At the EV93 level, TiAg in Pm-3m, no. 221 (remark: doubtful) shows a net magnetic moment of 0.56 μB per atom. At the PBEsol level, La₂NiPtO₆ in C2/m, no. 12 (↑↑ spin arrangement) shows a net magnetic moment of 0.20 μB per atom. According to PBEsol, VMnFeGa in F-43m, no. 216 (+3.6% [111] uniaxial strain) has a net magnetic moment of 0.23 μB per atom. Experiment gives unstrained VMnFeGa (alloy, disordered L2_1-type Heusler, Fe/Mn mixed 50:50, Fm-3m) a saturation moment per atom of 0.23 μB (5 K, isothermal magnetization). At the PBEsol level, Ti₂Co₇ in Fmmm, no. 69 shows a net magnetic moment of 0.81 μB per atom. According to r²SCAN, Co₃Au₃Sn₂ in Pm, no. 6 (-2% [010] uniaxial strain) has a net magnetic moment of 0.00 μB per atom. According to LDA, Fe₂CoNi₂Ir₇ in Cmm2, no. 35 has a net magnetic moment of 0.38 μB per atom. At the rev-vdW-DF2+SOC level, H₂Mn₂O₃ in P-3m1, no. 164 (remark: not the ground state) shows a net magnetic moment of 1.43 μB per atom. According to HSE06, ZrCrSb in Pnma (+1.6% uniaxial strain along [010], other dimensions held) has a net magnetic moment of 0.00 μB per atom. According to PBEsol, Rh₃Ni₇ in C2/m, no. 12 (under biaxial strain of -1% in the (100) plane) (remark: doubtful) has a net magnetic moment of 0.57 μB per atom. According to r²SCAN, MnCo₃Pt₂Ni₂ in P-4m2, no. 115 (P = 12 GPa) has a net magnetic moment of 1.42 μB per atom. At the PBEsol+SOC level, Ba₃HfTiMnO₉ in P3m1, no. 156 shows a net magnetic moment of 0.20 μB per atom. According to HSE06, FeCoMn₄ in P2₁/m, no. 11 (in the FeCoNi₄ lattice) has a net magnetic moment of 3.16 μB per atom. According to LDA, LaFeC₂ in Cc, no. 9 (in the CeFeC₂ lattice) has a net magnetic moment of 0.00 μB per atom. According to PBEsol, CsMnFeCl₆ in P-31m, no. 162 has a net magnetic moment of 1.00 μB per atom. According to HSE06, MnCuSn in I4mm, no. 107 (P = 8 GPa) has a net magnetic moment of 1.29 μB per atom. At the LDA level, NbVBr₆ in P-31m, no. 162 (in the NbVI₆ lattice) shows a net magnetic moment of 0.35 μB per atom. According to LDA, Mo₂Re₂S₃Te₅ in P3m1, no. 156 has a net magnetic moment of 0.00 μB per atom. According to PBEsol, Ti₄Nb₄Ta₄CoCu₃ in P-43m, no. 215 has a net magnetic moment of 0.06 μB per atom. At the r2SCAN+rVV10 level, Sr₂FeCuO₄ in C2/m, no. 12 (P = 1.5 GPa) shows a net magnetic moment of 0.00 μB per atom. At the MS-PBEl level, CoPd7Pt in Imm2 (spins ferromagnetic) shows a net magnetic moment of 0.56 μB per atom. At the r2SCAN+SOC level, CsV₂S₂O in P4/mmm, no. 123 shows a net magnetic moment of 0.00 μB per atom. At the HLE17 level, MnHgI₂ in C2/m, no. 12 shows a net magnetic moment of 0.00 μB per atom. According to HSE06, Mn₂SnSe₄ in I-42m, no. 121 (in the Mn₂GeSe₄ lattice) has a net magnetic moment of 0.00 μB per atom. According to r²SCAN, TaMn₂AlB₄ in Pmmm, no. 47 has a net magnetic moment of 0.57 μB per atom. At the HISS level, PrNiSi in P4/nmm, no. 129 shows a net magnetic moment of 0.82 μB per atom. According to r²SCAN, Ni₂Fe₂Co₂Pd in Pm, no. 6 (Pm-ordered, unlike-pair fraction 46%) has a net magnetic moment of 1.58 μB per atom. According to BEEF-vdW, RuCo in Pmma, no. 51 (in the RuIr lattice) has a net magnetic moment of 0.78 μB per atom. According to r2SCAN+D3(BJ)-ATM, HfVPt₂Se₈ in P2/m, no. 10 (ferromagnetically ordered) has a net magnetic moment of 0.09 μB per atom. According to HSE06, Mn2SbBi in R-3m (on the lattice of Sc2SbBi) has a net magnetic moment of 2.06 μB per atom. At the PBEsol level, Ba₂YFe₃O₈ in P4/mmm, no. 123 (under biaxial strain of -2.25% in the (100) plane, other dimensions fixed) shows a net magnetic moment of 0.72 μB per atom. According to r²SCAN, TiCo₅Al₄ in P4/mmm, no. 123 (+1% [110] uniaxial strain) has a net magnetic moment of 0.04 μB per atom. According to LAK, Fe₁₂Si₅ in R32, no. 155 has a net magnetic moment of 1.70 μB per atom.